Simulation summary

GGA-PBEsol run on ordered AlP0.5Sb0.5 in R3m, No. 160 finished: theoretical band gap = 0.41 eV
PBE0@PBE run on AlGa2P3 in Cmc2_1, No. 36, (100)-oriented surface, 5.8 Å thick film finished: theoretical band gap = 2.59 eV
rVV10 run on Sn2PtS3Se3 in Cm, No. 8, two-dimensional (2D) nanosheet, 1-layer finished: theoretical band gap = 0.91 eV
vdW-DF-cx run on Ru2Ir in C2/m, (001) surface, 6.2 Å film finished: theoretical band gap = 0.00 eV
LDA run on omega-zirconium, (0001)-oriented surface, 14.7 Å thick film finished: theoretical band gap = 0.00 eV; vs experiment: bulk Zr (ω, P6/mmm): band gap = 0 eV (a metal, no gap)
HSE06@PBE run on Al2InGaO6 in P-3m1, (10-10) surface, 8.2 Å film finished: theoretical band gap = 3.41 eV
HSE06@PBE run on fluorite cadmium(II) fluoride in Fm-3m, No. 225 finished: theoretical band gap = 4.93 eV; vs experiment: band gap = 8.0 eV (cubic fluorite)
r²SCAN run on WMoIn2As2 in C2/m, No. 12, (100)-oriented surface, 9.3 Å thick film finished: theoretical band gap = 0.00 eV
HSE06@PBE run on ordered Ga0.5Al0.5As in Cm, No. 8, (010)-oriented surface, 6.0 Å thick film finished: theoretical band gap = 1.61 eV
PBE+D3 run on wurtzite zinc sulphide in P6_3mc, No. 186 finished: theoretical band gap = 2.31 eV; vs experiment: band gap = 3.91 eV (2H, 2 K, gap at Gamma)
PBE0 run on W2MoSi4Ge2 in C2, No. 5 finished: theoretical band gap = 0.88 eV
GGA-PBEsol run on lautite (CuAsS) in Pnma, (100) surface, 11.3 Å film (remark: doubtful: the gap is so narrow that the bands may be crossed or inverted) finished: theoretical band gap = 0.14 eV
HSE run on Hf4P2SeS3Cl2, sheet finished: theoretical band gap = 0.78 eV
r²SCAN run on Mg3ZnCd2Te6 in Cm finished: theoretical band gap = 1.86 eV
WC run on KHg2, (110) slab, thickness of about 9 Å, with substitution of the outermost Hg by Zn finished: theoretical band gap = 0.00 eV
GGA-PBE run on GaBAsSb in R3m, No. 160, (11-20)-oriented surface, 3.8 Å thick film finished: theoretical band gap = 1.18 eV
r2SCAN+rVV10 run on Ta2NbSi6 in C222, (001) surface, 6.6 Å film finished: theoretical band gap = 0.00 eV
r²SCAN run on B2 PdCu in Pm-3m, No. 221, (110)-oriented surface, 14.7 Å thick film finished: theoretical band gap = 0.00 eV; vs experiment: bulk PdCu (Pm-3m): band gap = 0 eV (metallic, no gap)
HSE06+D3(BJ) run on Bi2Te3 in R-3m, sheet, 3 layers finished: theoretical band gap = 0.76 eV; vs experiment: Bi2Te3 (rhombohedral tetradymite, R-3m): band gap = 0.14 eV (film, 10 layers, 300 K, ARPES)
HSE06@PBE run on Bi2Sb2SSe5 in C2/m (remark: doubtful: the gap is so narrow that the bands may be crossed or inverted) finished: theoretical band gap = 0.08 eV
HSE06@PBE run on ordered Al0.75In0.25P in P-43m, No. 215 finished: theoretical band gap = 2.40 eV
HSE06@PBE run on monoclinic hafnia in P2_1/c, No. 14, (010)-oriented surface, 10.4 Å thick film finished: theoretical band gap = 3.32 eV; vs experiment: bulk HfO2 (monoclinic, P21/c): band gap = 5.7 eV
HSE06@PBE run on MgCdZn4S4Se2 in C222 finished: theoretical band gap = 2.57 eV
GGA-PBE run on Mn2Sb in P4/nmm, (100) surface, 7.7 Å film (remark: not the ground state) finished: theoretical band gap = 0.00 eV
GLLB-SC run on CdMg3SeTe3 in Pmm2, No. 25 finished: theoretical band gap = 3.17 eV
GGA-PBE run on rhodium metal (Rh), (111)-oriented surface, 10.9 Å thick film finished: theoretical band gap = 0.00 eV; vs experiment: bulk Rh (Fm-3m): band gap = 0 eV (a metal, no gap)
r²SCAN run on silicon dioxide (SiO2) in P6_322, No. 182 finished: theoretical band gap = 6.17 eV; vs experiment: SiO2 (quartz, P3121): band gap = 9.0 eV (approximate)
GGA-PBEsol run on ilmenite CdSnO3 in R-3 finished: theoretical band gap = 1.04 eV; vs experiment: band gap = 3.07 eV (ilmenite)
HSE06@PBE run on 1T-hafnium disulphide in P-3m1, No. 164, two-dimensional (2D) nanosheet, N = 4 layers finished: theoretical band gap = 1.99 eV; vs experiment: bulk HfS2 (P-3m1): band gap = 1.96 eV (indirect)
PBE+D4 run on cadmium(II) chloride (CdCl2) in R-3m, No. 166 finished: theoretical band gap = 3.37 eV; vs experiment: band gap = 6.4 eV (single crystal, near-normal-incidence reflectance)
HSE run on K4Ag2SbAs in Amm2 finished: theoretical band gap = 1.73 eV
GGA-PBE run on rock-salt silver(I) chloride in Fm-3m, No. 225 finished: theoretical band gap = 0.93 eV; vs experiment: band gap = 3.2 eV (indirect)